DFT results

HSE06 run on monoclinic N8 Si5 Sn1 (space group No. 6), +4.5% shear, axes [010] and [001] finished: onset energy of strong light absorption (abs. coeff. 10/μm) = 5.884 eV, reflectance (589 nm) = 11.00 %, refractive index n (λ = 589 nm) = 1.992, absorption index k at 589 nm = 0.000, refractive index n (λ = 193 nm) = 2.430, absorption index k at 193 nm = 0.255
LDA run on monoclinic Fe1 P4 Ru1 (space group No. 10), (001) plane strained biaxially by -1% (remark: doubtful: the gap is so narrow that the bands may be inverted) finished: electron band mass = 1.16 m0
PET-OMat-S (machine-learned potential) run on Au6Si (space group P4/mmm) (remark: without LO-TO splitting) finished: ω_max(Γ) = 271 cm-1
PBEsol run on tetragonal As3 Ge1 Nb2 (space group No. 115) finished: calculated E_gap = 0.00 eV
HSE06 run on CaNiN (space group P4/mmm) finished: calculated E_gap = 0.00 eV
optB88-vdW run on rutile magnesium fluoride, (001) in-plane biaxial strain of -3%, no out-of-plane cell relaxation (remark: doubtful: the differences between the cells may be largely numerical noise or rounding; without LO-TO splitting) finished: ω_max(Γ) = 561 cm-1 [measured: unstrained MgF2 (P42/mnm): highest zone-centre phonon 515 cm⁻¹ (polarized Raman scattering at room temperature)]
RPA@r2SCAN run on hexagonal Na1 O2 Ta1 (space group No. 194) (remark: doubtful: it includes the strain energy of another functional's geometry) finished: heat of formation = -2.43 eV atom⁻¹
HSE06 run on tetragonal Co1 Si2 Ti2 (space group No. 127) finished: elastic stiffness constant C33 = 317.8 GPa, elastic stiffness constant C44 = 147.9 GPa, Poisson's ratio (Hill) = 0.214, longitudinal acoustic velocity (polycrystalline average) = 8.362 km/s, transverse sound velocity vt of the polycrystalline aggregate = 5.042 km/s, elastic Debye temperature θD = 698.6 K